vdW-DF3-opt1 gives Cu3Au-type Pt3In (+3.6% uniaxial strain along [001]) a volume per atom of 16 Å³ per atom. As measured, unstrained Pt3In (Pm-3m) has a volume of 15.86 Å³/atom (diffraction).
DFT-PBEsol predicts that Ba2ZnSbO6 (Fm-3m) (on the lattice of Ba2MgSbO6) (remark: doubtful) has a bulk resistivity at room temperature of 95 μΩ cm.
DFT-r2SCAN gives K2Na2PbO4 (C2/m, No. 12) (remark: doubtful) a hole effective mass mh* harmonically averaged over directions of 2.302 m₀.
PBEsol+DMFT gives AgCuO2 (C2/m, No. 12) a maximum long-time d-shell magnetic moment in the paramagnetic phase of 0.207 μB, a maximum equal-time d-shell moment of 0.796 μB and a quasiparticle mass renormalization of 1.365.
SCAN gives ordered YScSe1.5S0.5 (Pm, No. 6) (remark: doubtful: it includes the strain energy of another functional's geometry) a heat of formation of -2.0 eV/atom.
DFT (LDA) predicts that GaB4As2P2Sb (P1, No. 1) has a hole effective mass mh* harmonically averaged over directions of 0.255 m₀.
PET-OMat-S (machine-learned potential) predicts that CoAl2 (Cmcm, No. 63) has a bulk modulus of 135 GPa.
DFT-PBEsol gives Pt2Mo-type MoNi2 (Immm) (-4.5% biaxial strain in the (001) plane) a volume per atom of 11 Å³ per atom.
DFT-PBEsol predicts that chalcopyrite zinc tin phosphide (I-42d, No. 122) has a lowest zone-center optical phonon frequency (negative if imaginary) of 79.63 cm⁻¹.
DFT-r2SCAN gives GaAl2As3 (Imm2, No. 44) a d_max from Al to its first coordination shell of 2.457 Å.
DFT-PBEsol gives LiBeAs (P63mc, No. 186) a calculated band gap of 1.3 eV.
DFT-PBEsol gives LiZnPO4 (I-4) a bulk modulus of 66 GPa.
DFT-PBEsol gives Ni2CuAl2 (P3m1, No. 156) a heat of formation of -0.4 eV/atom.
DFT (LDA) gives YSc3In2N6 (P3m1, No. 156) a conduction-band effective mass of 0.32 m₀.
SevenNet-0 (machine-learned potential) predicts that Zn4Hg2Se2TeS3 (C2, No. 5) has a bulk modulus of 51 GPa.
r²SCAN+rVV10 predicts that ordered BaSe0.8Te0.2 (I4/m, No. 87) has a heat of formation of -2.3 eV/atom.